Computed values

Fr2NaFeCl6 (space group Fm-3m, cubic) by r2SCAN+rVV10 → maximum local spin moment 4.073 μ_B
K2VCl3F (010) surface (space group Immm, orthorhombic), d_slab = 12.2 Å by PBEsol (remark: not the ground state) → maximum local spin moment 2.302 μ_B
BaSr2Mn2Si4O14 (space group C2) by N12 → maximum local spin moment 3.562 μ_B
K2H6PbO6 (space group R-3, rhombohedral), P-for-O substitution (PO), sublattice concentration 1/24 by r2SCAN+rVV10 (remark: doubtful: the result may have an error that comes from the set-up or the analysis) → maximum local spin moment 0.132 μ_B
FrK2CrO4 (space group I-42m) by r2SCAN → maximum local spin moment 0.810 μ_B
In2BP3 (space group I-4m2, tetragonal), Fe-for-In substitution (FeIn), sublattice concentration 1/10 by r2SCAN → maximum local spin moment 1.380 μ_B
FePt4Zn (101) surface (space group P4/mmm, tetragonal), d_slab = 10.6 Å by HSE06 (remark: doubtful: the cells may be in different spin or electronic states, so their differences needn't come from the stated change) → maximum local spin moment 3.716 μ_B
NiNbO4 (100) surface (space group I41md, tetragonal), d_slab = 9.8 Å by PBEsol → maximum local spin moment 1.229 μ_B
MnCO3 (space group P2/c, monoclinic) by r2SCAN+rVV10 (remark: not the ground state) → maximum local spin moment 4.405 μ_B [observed: MnCO3 (calcite, R-3c): ordered moment 5 μB (for Mn)]
Ta4WMo, slab cut parallel to the (110) plane, about 9 Å thick, with chromium in place of the outermost tungsten by r2SCAN (remark: doubtful) → maximum local spin moment 3.058 μ_B
CaEuPBr (space group P2/m, monoclinic) by HSE12 → maximum local spin moment 6.723 μ_B
VAlO3 (100) surface (space group P21/m, monoclinic), d_slab = 19.6 Å by HSE06 (remark: not the ground state; doubtful: two programs disagree under PBEsol) → maximum local spin moment 1.694 μ_B
Ba2Bi2Se5 (space group P-3m1), neutral Bi-on-Se antisite (next to 6 Ba), 36-atom cell by TASK (remark: doubtful: differences from other cells or methods may come from unequal k-meshes, smearings or other settings) → maximum local spin moment 0.354 μ_B
La3MoO6 (space group R-3, rhombohedral), neutral interstitial H (H(i)), periodic cell with 40 atoms by r2SCAN (remark: not the ground state) → maximum local spin moment 2.024 μ_B
Cu3Nb2O8 (space group P-1, triclinic) by r2SCAN (remark: not the ground state) → maximum local spin moment 0.681 μ_B [observed: ordered moment 0.69 μB (triclinic, polar helicoidal magnetic phase, powder, for Cu, 1.6 K)]
CrZn4, (110) film, about 13 Å thick ({210} on the underlying cubic axes), with Cu for the outermost Zn by PBEsol (remark: doubtful: the result may have an error that comes from the set-up or the analysis) → maximum local spin moment 3.265 μ_B
Ca2CoTeO6 (space group P21/c) by optPBE-vdW → maximum local spin moment 2.556 μ_B [observed: ordered moment 2.37 μB (for Co, at 2.2 K, by neutron diffraction, on a powder)]
Sr5S4Se (space group C2/m, monoclinic), As-for-S substitution (AsS) (site 2 of 2), sublattice concentration 1/12 by PBEsol (remark: doubtful: two programs disagree under PBEsol) → maximum local spin moment 0.526 μ_B
ErPd2Sn, slab cut parallel to the (110) plane, about 9 Å thick, with lithium in place of the outermost erbium by PBEsol → maximum local spin moment 2.546 μ_B
RbCrSe2 (11-20) surface (space group R-3m, rhombohedral), d_slab = 5.7 Å by r2SCAN+rVV10 → maximum local spin moment 3.248 μ_B
R-phase BiFeO3 by BEEF-vdW → maximum local spin moment 3.706 μ_B [observed: ordered moment 3.9 μB (for Fe, give or take 0.2, including the spin that spreads onto neighbouring oxygen, at 5 K, by inelastic neutron scattering, on a single crystal)]
Zr9Si15Ge2C22 (space group P3, trigonal), pair in the close arrangement by r2SCAN → maximum local spin moment 0.000 μ_B
Zr3Fe (110) surface (space group P4/mmm, tetragonal), d_slab = 4.5 Å by LDA (remark: doubtful) → maximum local spin moment 0.000 μ_B
CsMnBiCl6 (space group P312) by rVV10+U → maximum local spin moment 4.601 μ_B